Calculations on orthorhombic Ba2ScFeO5 (Imma) with PBE+U yield a maximum atom-resolved spin moment of 4.090 μB. With GGA-PBEsol, we obtain for PbZrO3 (P4mm) a mean atomic volume of 14 Å^3/atom. When PbZrO3 (Pbam) is measured, the volume is 14.25 Å³/atom (300 K, diffraction). With GGA-PBE, we obtain for tetragonal MgMnSe2 (I41/amd) a calculated smallest direct gap of 0.883 eV. Calculations on monoclinic ordered Mg0.375Zn0.625O (Pm) with HSE06@PBE yield a calculated band gap of 3.4 eV. Calculations on tetragonal Ba2TiNbO6 (P4/mmm) ((001) biaxial strain, ε = +2%) with PET-OMat-S (machine-learned potential) yield a mean atomic volume of 14 Å^3/atom. Calculations on rhombohedral Li2PtOsO6 (R-3) ((0001) biaxial strain, ε = -2%) with GGA-PBE yield a mean atomic volume of 10 Å^3/atom. Calculations on a sheet of SnGeSb4Te8 with GGA-PBEsol yield an electron affinity of 4.2 eV. Calculations on orthorhombic ordered MoS1.5Te0.5 (Imm2) with r²SCAN+rVV10 yield a directionally averaged hole effective mass (harmonic mean) of 2.447 mₑ. With r²SCAN, we obtain for SrAl2ZrO6 (I-42m) (remark: without LO-TO splitting) a highest optical phonon frequency at Γ of 769 cm-1. Calculations on rock-salt GeSe (Fm-3m) with PBE+SOC yield an arithmetic mean of the Voigt and Reuss shear moduli of 43.50 GPa, an isotropic Young's modulus in the Voigt–Reuss–Hill (VRH) scheme of 104.6 GPa, a C11 of 158.8 GPa, a C12 of 8.60 GPa, a C44 of 29.67 GPa and a VRH Poisson's ratio of 0.203. Calculations on monoclinic VCo2NiSi2 (P21/m) ([001] axis strained uniaxially by +1%) with GGA-PBEsol yield a maximum first-shell bond length around cobalt of 2.762 Å and an average Poisson strain of -0.375 %. With PBE+D3(BJ), we obtain for hexagonal ordered GaTe0.5Se0.5 (P-6m2) ([1-100] axis strained uniaxially by +1.6%) an a of 3.978 Å, a c lattice constant of 16.19 Å, a density of 5.228 g cm⁻³, a mean nearest-neighbor separation of 2.515 Å, a minimum distance from Te to its nearest neighbors of 2.644 Å and a maximum first-shell bond length around tellurium of 2.652 Å. Calculations on MgHgBr4 (P-4m2) with SevenNet-l3i5+D3(BJ) (machine-learned potential) (remark: without LO-TO splitting) yield a highest optical phonon frequency at Γ of 317 cm-1. Calculations on tetragonal NiCuAl (I4mm) ((100) biaxial strain, ε = -1%) with GGA-PBEsol (remark: doubtful) yield a strain perpendicular to the (100) plane of 2.180 %. Calculations on monoclinic ordered MoS1.25Se0.75 (Pm) (Pm-type order, 25% pairs of dissimilar atoms) with DFT-LDA yield a formation enthalpy of -0.9 eV atom⁻¹. Calculations on monoclinic NbAlBi (Cc) (keeping the NbGaBi lattice) with GGA-PBE yield a mean density of states in a window of roughly ±0.4 eV centred on E_F of 0.601 states/eV per atom. With SevenNet-l3i5 (machine-learned potential), we obtain for MoSi2-type Hf2Cu ((001) biaxial strain, ε = -1.6%) (remark: without LO-TO splitting) a highest optical phonon frequency at Γ of 158 cm-1. With rSCAN, we obtain for trigonal TaNbCN (P3m1) a calculated band gap of 0.0 eV. Calculations on zinc blende InSb ([001] axis strained uniaxially by -2%) with GGA-PBE yield a mean atomic volume of 36 Å^3/atom. In the lab, unstrained InSb (F-43m) shows a volume of 34.12 Å³/atom (diffraction). Calculations on CrW2CN2 (Amm2) with r²SCAN yield a mean atomic volume of 10 Å^3/atom. With DFT-LDA, we obtain for body-centered cubic Ta a K_0 of 220 GPa. In the lab, it shows a bulk modulus of 196 GPa (single crystal, 298 K, ultrasonic pulse superposition). Calculations on trigonal Al3As2Sb (P3m1) (uniaxially strained by +1.5% along [1-100], zero transverse strain) with PBE0@PBE yield a calculated smallest direct gap of 1.588 eV. With GGA-PBE, we obtain for SnGeSe2 (R-3m) (+0.75% uniaxial strain along [1-100]) a mean atomic volume of 25 Å^3/atom. With GGA-PBE, we obtain for cubic Pt (Fm-3m) (remark: doubtful) a K_0 of 246 GPa. As measured, it has a bulk modulus of 276 GPa (fcc).